Simulation summary

## BaGaAlTe₄(100) (space group P4/nbm), slab thickness = 8.4 Å
DFT (r2SCAN) results
VBM depth below vacuum: 5.72 eV

## CdGe₂O₅ (space group P1̄), Cu-for-Cd substitution (CuCd), 1 out of 4
DFT (PBEsol) results
substitution energy E_sub: 1.95 eV

## BaNiPdP₄ (space group I4̄m2)
hybrid DFT (HSE06) results
computed VBM–CBM gap: 0.00 eV

## delafossite AgInO2 (space group R-3m)
WC results
computed minimum direct band gap: 0.930 eV
observed: smallest direct gap 3.0 eV (3-layer polytype, powder, diffuse reflectance)

## Cu2SnSSe2 (space group Cmc21), (110) surface, 5.9 Å film
optPBE-vdW results
computed minimum direct band gap: 0.694 eV

## wulfenite (lead molybdate) (space group I4₁/a)
DFT (r2SCAN) results
mass density: 6.790 g/cm³
average distance from each atom to its closest neighbor: 1.918 Å
lattice parameter a: 5.460 Å
unit cell dimension c: 12.05 Å
mean separation ⟨d⟩ between lead and its 8 closest neighbors: 2.625 Å
observed: density 6.815 g/cm³ (wulfenite), a = 5.44, c = 12.11 Å (wulfenite)

## L12 Pt₃Al, Ti-for-Pt substitution (TiPt), x_Ti = 4.17%
TPSS results
DOS within ~0.4 eV of E_F: 0.462 states/eV per atom

## SrAuZnSi2 (space group I-4m2)
hybrid DFT (HSE06) results
computed VBM–CBM gap: 0.00 eV

## Ir2CuZn5 (space group I4/mmm)
TM results
remark: doubtful
DOS within ~0.4 eV of E_F: 0.347 states/eV per atom

## Cu₂HgSiSSe₃(010) (space group Cm), slab thickness = 4.0 Å
DFT (LDA) results
computed minimum direct band gap: 1.581 eV

## Y₃TaO₇ (space group P1̄), F-for-O substitution (FO) (site 4 of 7), 1 out of 28
hybrid DFT (HSE06) results
computed largest gap near E_F: 3.422 eV
computed energy gap between occupied and unoccupied states: 1.659 eV
net spin magnetic moment per cell: 1 Bohr magnetons
largest on-site spin moment: 0.199 Bohr magnetons

## Sc₅Ni₄Zn(110) (space group P4/mmm), slab thickness = 8.9 Å
DFT (r2SCAN) results
average distance from each atom to its closest neighbor: 2.597 Å
separation of the film's two opposite outermost atomic planes: 7.037 Å
minimum nearest-neighbour distance: 2.501 Å

## W2MoVTe8 (space group P3m1), Bi substituting for Te (site 3 of 8), 1 in 24
SCAN+rVV10 results
net spin magnetic moment per cell: 4 Bohr magnetons
largest on-site spin moment: 1.539 Bohr magnetons

## HfZr₄C₄ (space group I4/m)
optPBE-vdW results
DOS within ~0.2 eV of E_F: 0.268 states/eV per atom

## thallium chloride(001) (space group Fm3̄m), slab thickness = 9.5 Å
DFT (PBEsol) results
VBM depth below vacuum: 5.41 eV

## Ti₆RhCu (space group Fmmm)
DFT (PBEsol) results
DOS within ~0.4 eV of E_F: 1.023 states/eV per atom

## LaTiNbO₆ (space group C2), N-for-O substitution (NO) (site 2 of 6), 1 out of 24
r²SCAN+D3(BJ)-ATM results
net spin magnetic moment per cell: 1 Bohr magnetons
largest on-site spin moment: 0.633 Bohr magnetons

## barium disilicide (space group P6/mmm), Au-for-Si substitution (AuSi), 1 out of 24
DFT (PBEsol) results
substitution energy E_sub: -1.31 eV

## ordered Sc₀.₇₅Ga₀.₂₅N (space group Pmmm), Si-for-N substitution (SiN) (site 4 of 5), x_Si = 12.5%
r²SCAN+rVV10 results
remark: doubtful
net spin magnetic moment per cell: 0.111 Bohr magnetons
largest on-site spin moment: 0.037 Bohr magnetons

## LiMgCl₂Br (space group P2₁/m)
hybrid DFT (HSE06) results
lattice parameter a: 6.556 Å
lattice constant b: 3.813 Å
unit cell dimension c: 9.502 Å
mass density: 2.632 g/cm³
average distance from each atom to its closest neighbor: 2.483 Å
lattice angle β of the conventional cell: 104.8 degrees

## Ni₄Cu₃(100) (space group I4/mmm), slab thickness = 6.2 Å
hybrid DFT (HSE06) results
computed VBM–CBM gap: 0.00 eV

## MnBi₂S₄ (space group P1̄), Sb-for-Mn substitution (SbMn) (site 2 of 2), 1 out of 4
hybrid DFT (HSE06) results
remark: not the ground state
substitution energy E_sub: 3.13 eV

## FeRh₄AuGa₂ (space group P4/mmm), neutral Rh antisite on the Ga site (RhGa) (next to 4 Fe and 8 Rh), 32-atom supercell
DFT (PBEsol) results
remark: doubtful
net spin magnetic moment per cell: 17.05 Bohr magnetons

## ordered Sr₀.₅Ca₀.₅Ga₂ (space group F4̄3m)
hybrid DFT (HSE06) results
formation energy from the elements: -0.41 eV atom⁻¹

## cubic Laves phase PuPt₂, Au-for-Pt substitution (AuPt), 1 out of 16
DFT (r2SCAN) results
remark: doubtful: the cells may be in different spin or electronic states, so their differences needn't come from the stated change
DOS within ~0.4 eV of E_F: 1.095 states/eV per atom
spin polarization ratio near the Fermi energy: 62.63 %
net spin magnetic moment per cell: 42.06 Bohr magnetons
largest on-site spin moment: 5.220 Bohr magnetons

## Ru₂CoCu₂Al₅ (space group P4mm), Ni-for-Co substitution (NiCo), 1 out of 4
r²SCAN+rVV10 results
substitution energy E_sub: -0.39 eV

## AuSn(110) (space group P4/mmm), slab thickness = 4.9 Å
DFT (r2SCAN) results
surface energy: 0.39 J m-2

## MnIr₂Co(100) (space group I4̄m2), slab thickness = 5.5 Å
DFT (PBEsol) results
remark: doubtful
computed VBM–CBM gap: 0.00 eV

## Nb₈Ir (space group I4/mmm)
DFT (PBEsol) results
bulk modulus B: 206 GPa

## ordered In₀.₅Ga₀.₁₂₅Al₀.₃₇₅N (space group Cm), neutral In vacancy (VIn) (site 4 of 4), 32-atom supercell
HISS results
computed largest gap near E_F: 1.430 eV
computed energy gap between occupied and unoccupied states: 1.430 eV
net spin magnetic moment per cell: 3 Bohr magnetons
largest on-site spin moment: 0.720 Bohr magnetons

## Zr3V2C5 (space group R-3m)
r²SCAN+SOC results
DOS within ~0.4 eV of E_F: 0.351 states/eV per atom

## Ta₄CuTe₄Se₄ (space group I4̄m2), neutral Te vacancy (VTe), 26-atom supercell
BEEF-vdW results
remark: doubtful: the average over energy may be far from the value at the Fermi level itself, and can even change the other way
DOS within ~0.4 eV of E_F: 0.472 states/eV per atom